How well do first-principles methods describe RbPaF6 (Cmme)?

Volume
- calculated, PET-MAD-S 1.6+D3(BJ) (machine-learned potential): 18.3 Å³/atom
- calculated, rVV10: 19.13 Å³/atom
- calculated, r2SCAN+rVV10: 17.46 Å³/atom
- calculated, r2SCAN+D3(BJ): 19.1 Å³/atom
- calculated, DFT-r2SCAN: 18 Å³/atom
- experiment: 17.73 Å³/atom (diffraction)